Computed values

At the r2SCAN level, hexagonal HfTiB4 (space group P6/mmm) (uniaxial [0001] strain of +2.4%) shows a mean atomic volume of 9.4 Å³/atom.

At the PET-OMat-S+D3(BJ) (machine-learned potential) level, α-HgS (-3% (0001) biaxial strain) (remark: without LO-TO splitting) shows an ω_max(Γ) of 316 cm⁻¹. In the lab, unstrained HgS (P3121) shows a highest zone-centre phonon of 342 cm⁻¹ (Raman and infrared spectroscopy).

According to PBEsol, cubic Ni4TiPbO8 (space group F-43m) (remark: not the ground state) has a νH of 0.396, a longitudinal wave speed cL in a polycrystal of 5.765 km s⁻¹, a transverse wave speed cT in a polycrystalline solid of 2.391 km s⁻¹ and a Debye temperature from elastic wave velocities of 364.0 K.

According to MACE-MPA-0+D3(BJ) (machine-learned potential), tetragonal CaAl2ZrO6 (space group I-42m) (remark: without LO-TO splitting) has an ω_max(Γ) of 795 cm⁻¹.

According to PBEsol, tetragonal Sr2HfTiO6 (space group P4/mmm) (+1.5% (001) biaxial strain) has a strain energy of 6.671 meV atom⁻¹ and a direction-averaged in-plane stress σip (positive for tension) of 5.608 GPa.

At the GLLB-SC level, demicheleite-(Cl) (BiSCl) (+4.5% uniaxial deformation along [001], cell otherwise fixed) shows a calculated bandgap energy of 3.28 eV. As measured, unstrained BiSCl (Pnma) has a band gap of 1.89 eV (experimental value quoted from Springer Materials).

According to MS2, monoclinic Pd2TeSe3 (space group P21) (-2.25% (010) biaxial strain) has an electronic DOS in a window of about ±0.4 eV centered on the Fermi energy of 0.539 states/eV per atom.

According to PET-MAD-S 1.6 (machine-learned potential), tetragonal MoPdGe (space group P4/nmm) has a formation energy of -0.10 eV/atom.

At the PET-OMat-S (machine-learned potential) level, hexagonal CeCo3Ag2 (space group P6/mmm) shows a bulk modulus B of 109 GPa.

According to EAM (force field), hexagonal MoCo9 (space group P-6m2) (-0.8% (0001) biaxial strain) has a mean atomic volume of 11.6 Å³/atom.

At the PBE level, Cu4InGa3O8 (space group P-3m1) (-3% biaxial strain in the (0001) plane) shows a strain perpendicular to the (0001) plane of 1.384 %.

According to PBEsol, cubic Si5C3 (space group P-43m) has a mean atomic volume of 12.5 Å³/atom.